Simulation summary

LiZn (R-3m), at 6 GPa by AM05 -> mean atomic volume 13 Å3/atom [expt.: LiZn (Fd-3m) at ambient pressure: volume 15.14 Å³/atom (diffraction)]
ordered Ta₀.₅Nb₀.₅P (Pc), +1.5% biaxial strain in the (001) plane by DFT (PBEsol) -> mean atomic volume 16 Å3/atom